Calculated properties

HoCoC (P42/mmc), at 5 GPa
functional: PBEsol+DMFT
remark: 4f levels left out
calculated band gap: 0.00 eV

Nb₃PtS₈ (No. 164)
functional: rev-vdW-DF2
calculated band gap: 0.00 eV

Ga₂S₂ClI (No. 25)
functional: r2SCANh
calculated band gap: 1.45 eV

Ag₂CdSiS₂Se₂ (No. 5), under biaxial strain of -1.6% in the (001) plane
functional: AM05
calculated band gap: 0.67 eV

La₃Ni₂S₆ (No. 139)
functional: PBEsol
calculated band gap: 0.00 eV

TaP (I41md), -2% uniaxial strain along [001]
functional: LDA
calculated band gap: 0.00 eV
expt.: unstrained TaP (I41md): band gap = 0 eV (metallic, no gap)

C2H6O6 (P21/c), at 6 GPa
functional: HSE06+D3
calculated band gap: 5.43 eV

H₄GeNI₃ (No. 146)
functional: LDA
remark: doubtful: it relaxed to a cell whose proportions differ from the given one's by over 8%
calculated band gap: 0.66 eV